1. SbSe₂ [C2/m], 2D form, 1 layer: r²SCAN+D4 theoretical band gap 1.3 eV
2. Mg4Te3S [Amm2]: DD-r²SCANH theoretical band gap 3.2 eV
3. θ-Al₂O₃ [C2/m], point defect H_O (site 1 of 3), 2.78% H: GGA-PBEsol M_tot per cell 1 μB, maximum local spin moment 0.100 μB
4. MoSmO₄ [I4₁/amd]: r²SCAN cell volume per atom 16 Å³ per atom
5. Sr₅N₂SeS [Cm]: r²SCAN average nearest-neighbor distance around S (CN = 7) 3.099 Å, average nearest-neighbor distance around Se (CN = 7) 3.145 Å
6. TaLi₃O₄ [I4̄3m]: HSE density 5.937 g/cc, average distance from each atom to its closest neighbor 1.965 Å, lattice parameter a 8.409 Å, average nearest-neighbor distance around Ta (CN = 6) 2.009 Å
7. (0 1 0) ZrHf₃C₂N₂ surface [C2/m], 8.1 Å film: HSE E_vac − EF 3.0 eV
8. MnFrBr₃ [P6₃/mmc], neutral point defect V_Fr, 30-atom cell: GGA-PBEsol (remark: not the ground state) M_tot per cell 29 μB, maximum local spin moment 4.331 μB
9. (112̄0) PdBaO₃ surface [P6₃mc], 11.3 Å film: mBEEF (remark: doubtful: it includes the strain energy of another functional's geometry) E_surf 0.7 J/m²
10. GaVO₂, film, in (112̄0) orientation,, about 8 Å thick (on the ordered crystal's own axes): r²SCAN near-Fermi-level density of states (DOS, window half-width ≈ 0.2 eV) 0.297 states/eV per atom
11. HgTl₂CaF₆ [P1], neutral point defect V_Tl (6-fold site), 30-atom cell: r²SCAN M_tot per cell 1 μB, maximum local spin moment 0.362 μB
12. SnMgLi₂Se₂S₂ [Pc]: LDA (remark: doubtful: it includes the strain energy of another functional's geometry) ΔEf -1.0 eV/atom
13. delafossite AlAgO₂ [R3̄m], point defect Ru_Al, 1 in 7: TASK theoretical widest gap in the density of states around EF 0.561 eV, theoretical ε(lowest unoccupied) − ε(highest occupied) 0.561 eV; vs lab value: undoped AlAgO2 (R-3m): optical gap = 3.6 eV (powder, diffuse reflectance)
14. (1 0 1) Cu₅HfSc₄ surface [P4/mmm], 9.4 Å film: GGA-PBEsol E_surf 1.9 J/m²
15. CuAg₂Co₂ [R3m], neutral point defect V_Co (next to 6 Ag and 6 Co), 35-atom cell: r²SCAN mean radial displacement of the defect's first coordination shell (positive outward) -0.005 Å, maximum host-atom displacement Δr_max 0.125 Å
16. CoPtO₂ delafossite, point defect Te_Co, 1 in 7: GGA-PBEsol near-Fermi-level density of states (DOS, window half-width ≈ 0.4 eV) 0.490 states/eV per atom
17. (112̄0) Sn₄CuCo surface [R3̄m], 4.4 Å film: HSE near-Fermi-level density of states (DOS, window half-width ≈ 0.2 eV) 0.432 states/eV per atom
18. AlY, film, in (001) orientation,, about 11 Å thick, with Ga for the outermost Al: LDA E_vac − EF 3.6 eV
19. D019 Mn₃Ge, point defect Sc_Mn, 1 in 18: r²SCAN substitution energy 0.6 eV
20. Al₂Ga₂Mg [I4/mmm]: GGA-PBEsol near-Fermi-level density of states (DOS, window half-width ≈ 0.2 eV) 0.306 states/eV per atom
21. Sc4InAlN6 [Pmm2], C substituting for N (site 1 of 6), 1 in 24: r²SCAN M_tot per cell 1 μB, maximum local spin moment 0.421 μB
22. ScMnPt2 [I4/mmm]: HSE magnetization M 1.2 μB/atom
23. HfAuAg [I4mm], neutral Au vacancy, 27-atom cell, from the pure elements: r²SCAN formation enthalpy 1.9 eV
24. Sn₂AgLa₂ [P4/mbm]: PET-OMat-S (machine-learned potential) ΔEf -0.6 eV/atom
25. Al₂S₂Te [C2/m]: r²SCAN+D3(BJ) incompressibility 29 GPa
26. Pb₃O₄ [Pbam], point defect P_O (3-fold site), 1 in 16: r²SCAN+rVV10 (remark: doubtful: it includes the strain energy of another functional's geometry) substitution energy 4.4 eV
27. K2GeF6 [Fm-3m], (110) surface, 11.6 Å film: HSE electron affinity χ 1.7 eV
28. LaAgCdP2 [P3m1], Co substituting for Ag, 1 in 9: HSE (remark: doubtful: it includes the strain energy of another functional's geometry) substitution energy -0.3 eV
29. delta-AlLiO₂: SCAN+rVV10 (remark: doubtful: it includes the strain energy of another functional's geometry) ΔEf -3.1 eV/atom; vs lab value: AlLiO2 (P41212): formation enthalpy = -1190 kJ/mol (298 K, Kubaschewski's thermochemical tables)
30. InCd₆CuO₈ [P4̄2m]: r²SCAN+D4 near-Fermi-level density of states (DOS, window half-width ≈ 0.4 eV) 0.142 states/eV per atom, spin polarization P close to the Fermi level -55.86 %, maximum local spin moment 0.442 μB
31. NaHClBr [Cm]: PET-OMAD-S (machine-learned potential) ΔEf -1.1 eV/atom
32. (1 1 0) PdNbTi₂ surface [P4/mmm], 9.0 Å film: r²SCAN average distance from each atom to its closest neighbor 2.683 Å, geometric slab thickness excluding atomic radii 6.671 Å, smallest interatomic separation 2.637 Å